According to PET-OMAD-S (machine-learned potential), KSi3P3 [Pnma] has an enthalpy of formation of -0.27 eV/atom.
According to DFT-PBEsol, ilmenite-type ZnSnO3 [R-3] (remark: doubtful: it includes the strain energy of another functional's geometry) has an enthalpy of formation of -1.58 eV/atom.
According to DFT (LDA), RuNiAl2 [P4/mmm] (remark: doubtful: it includes the strain energy of another functional's geometry) has an enthalpy of formation of -0.69 eV/atom.
According to DFT-PBEsol, IrCoSi2 [P21] has an enthalpy of formation of -0.67 eV/atom.
According to PET-OMat-S (machine-learned potential), CoNiGeSi [P21] has an enthalpy of formation of -0.33 eV/atom.
At the MACE-MPA-0+D3(BJ) (machine-learned potential) level, In2Al5Ga3N10 [Pm] shows an enthalpy of formation of -0.66 eV/atom.
At the PBE+D3(BJ) level, a 2D sheet of BaZrTe6 [Amm2] (1 layer) shows an enthalpy of formation of -0.63 eV/atom.
According to DFT (LDA), Cs2HfTiBr6 [P-3m1] (remark: doubtful: it includes the strain energy of another functional's geometry) has an enthalpy of formation of -1.67 eV/atom.
According to DFT (LDA), Cd2Zn8TeS5Se4 [Pm] has an enthalpy of formation of -0.68 eV/atom.
According to RPBE, KO4Br [I41/a] (remark: doubtful: it includes the strain energy of another functional's geometry) has an enthalpy of formation of -0.14 eV/atom. Experiment gives KO4Br (Pnma) a formation enthalpy of -287.61 kJ/mol, or -0.49681 eV/atom (single crystal, 298 K).
At the DFT-PBE level, Hf5Zr2N7 [C2/m] shows an enthalpy of formation of -1.76 eV/atom.
According to SevenNet-0 (machine-learned potential), Zr2FeB2 [P4/mbm] has an enthalpy of formation of -0.54 eV/atom.
According to MACE-MPA-0+D3(BJ) (machine-learned potential), MgZnPI [P3m1] has an enthalpy of formation of -0.51 eV/atom.
According to DFT (r2SCAN), cotunnite-type SrH2 [Pnma] has an enthalpy of formation of -0.66 eV/atom. As measured, it has a formation enthalpy of -176.6 kJ/mol (combustion or solution calorimetry).
At the DFT-PBE level, L21 ZrCu2Al (remark: doubtful: it includes the strain energy of another functional's geometry) shows an enthalpy of formation of -0.35 eV/atom.
At the WC level, chalcopyrite copper gallium telluride (remark: doubtful: it includes the strain energy of another functional's geometry) shows an enthalpy of formation of -0.16 eV/atom. Measurements on CuGaTe2 (I-42d) find a formation enthalpy of -168.2 kJ/mol.
At the SevenNet-0 (machine-learned potential) level, Na4TaSb3O12 [P-1] shows an enthalpy of formation of -1.87 eV/atom.
At the DFT-PBE level, ordered SrTe0.25Se0.75 [Pm-3m] shows an enthalpy of formation of -1.98 eV/atom.
At the DFT-PBE level, ordered Mo0.5W0.5Si2 [P4/nmm] shows an enthalpy of formation of -0.41 eV/atom.
According to DFT-PBE, Bi2O2S [I4/mmm] (remark: doubtful: it includes the strain energy of another functional's geometry) has an enthalpy of formation of -0.93 eV/atom.
According to PET-OMat-S (machine-learned potential), CaNiGeH [P4/nmm] has an enthalpy of formation of -0.52 eV/atom.
According to SevenNet-0 (machine-learned potential), Ni2GeSi [P21/m] has an enthalpy of formation of -0.40 eV/atom.
According to DFT-PBE, L10 AuCu [P4/mmm] has an enthalpy of formation of -0.06 eV/atom. In experiments on it, the formation enthalpy is -18 kJ/mol, or -0.0932 eV per atom (at 320 K, by liquid tin solution calorimetry).
According to DFT (r2SCAN), α-quartz germanium dioxide [P3221] has an enthalpy of formation of -1.78 eV/atom. As measured, it has a formation enthalpy of -131.7 kcal/mol (quartz type).